DFT results

According to r²SCAN+D3(BJ), TiS$_{2}$ (titanium disulfide) (R-3m) (external pressure of 2 GPa) has a V/N of 19.8 Å^3/atom. Measurements on TiS2 (C2/m) at ambient pressure find a volume of 39.12 Å³/atom (diffraction).

According to DFT-r2SCAN, CaHgGe (Pnma) has a mass density of 7.442 g/cc, a ⟨d$_{NN}$⟩ of 2.854 Å, a cell length a of 7.580 Å, a unit-cell edge length b of 4.505 Å, a unit-cell edge length c of 8.189 Å and a shortest interatomic distance involving Hg of 2.718 Å.